DFT results

* Ir2CuAl4 (space group R-3m, #166): SevenNet-0 (machine-learned potential) cell volume per atom 15.2 A^3/atom
* Sb4TeSe3I4 (space group P3m1, #156): r²SCAN+D4 cell volume per atom 34.2 A^3/atom
* Al4NBi3 (space group Amm2), at 4 GPa: DFT-LDA cell volume per atom 20.1 A^3/atom
* BaCa3Ni6Cu2 (space group R3m, #160): r²SCAN+rVV10 cell volume per atom 15.9 A^3/atom
* Hf2PtNiSi4 (space group Pm, #6), (001) plane strained biaxially by +1.5%: AM05 cell volume per atom 14.7 A^3/atom
* HfSnPt2Se8 (space group C2/m): r²SCAN+rVV10 cell volume per atom 23.6 A^3/atom
* BaAgNiAl5 (space group C2/m, #12), -1.5% uniaxial deformation along [010]: PET-MAD-S 1.6 (machine-learned potential) cell volume per atom 19.3 A^3/atom
* BaCu2P2 (space group P4/nmm, #129), (001) plane strained biaxially by +3%: MACE-MPA-0 (machine-learned potential) cell volume per atom 19.2 A^3/atom
* Zn2CdHg2Se2Te3 (space group P1), P1 order with 59% unlike pairs: Stillinger-Weber (force field) cell volume per atom 29.2 A^3/atom
* C8H8Br4 (space group P21/c, #14), P = 1 GPa: HSE06+D3(BJ) cell volume per atom 12.2 A^3/atom; vs measured: C8H8Br4 (P21/c) at ambient pressure: volume 13.40 Å³/atom (173 K, diffraction)
* C8H6N2O2S4 (space group P-1, #2), P = 3 GPa: r²SCAN+D3(BJ) cell volume per atom 10.6 A^3/atom; vs measured: C8H6N2O2S4 (P-1) at ambient pressure: volume 12.81 Å³/atom (298 K, diffraction)
* TiZrNiSi3 (space group Amm2, #38): MACE-MPA-0 (machine-learned potential) cell volume per atom 15.3 A^3/atom
* Hf2Zr2NbS10 (space group P3m1, #156), (0001) plane strained biaxially by -0.5%: r²SCAN+D3(BJ) cell volume per atom 21.6 A^3/atom
* Cu8Ge (space group I4/mmm, #139), P = 20 GPa: GGA-PBEsol cell volume per atom 10.7 A^3/atom
* Pt4NiAl2Si3 (space group Amm2): GGA-PBEsol cell volume per atom 13.7 A^3/atom
* C2N2S2Se (space group Pnma): r²SCAN+D3(BJ) cell volume per atom 19.2 A^3/atom; vs measured: volume 20.37 Å³/atom (diffraction)